Computed values

1. trigonal Al4Ga4Sb5As3 (P3m1): PET-OMat-S (machine-learned potential) bulk modulus B 50 GPa
2. 1T-platinum ditelluride, in the unit cell of VTe2: HSE06 hybrid DFT calculated E_g 0.00 eV; vs observed: PtTe2 (layered 1T, P-3m1): band gap = 0.5 eV (monolayer, scanning tunneling spectroscopy)
3. monoclinic TaNbO5 (C2/m), under 3 GPa: r2SCAN meta-GGA calculated direct band gap 2.373 eV
4. orthorhombic thallium lead iodide (TlPbI3) (Cmcm): DFT (PBEsol) electron effective mass 0.35 m_0
5. orthorhombic Pb3Si5 (Pmm2), (001) plane strained biaxially by +2%: r2SCAN meta-GGA largest Si–ligand distance in the first coordination shell 2.681 Å, out-of-plane strain ε_⊥ for the (001) orientation -1.985 %
6. cubic Al4Sb3As (P-43m): DFT (PBEsol) density ρ 4.139 g/cm3, mean NN distance 2.564 Å, a 6.036 Å, mean bond length between the Sb site and its 4 nearest neighbours 2.649 Å
7. monoclinic HgZnS2 (Cm), (001) in-plane biaxial strain of +1.6%, no out-of-plane cell relaxation: GLLB-SC calculated E_g 1.27 eV
8. rhombohedral LiGeSi (R3m): DFT (PBE) density ρ 3.105 g/cm3, mean NN distance 2.524 Å, a 3.871 Å, c-axis lattice parameter 13.31 Å, mean bond length between the Li site and its 8 nearest neighbours 2.797 Å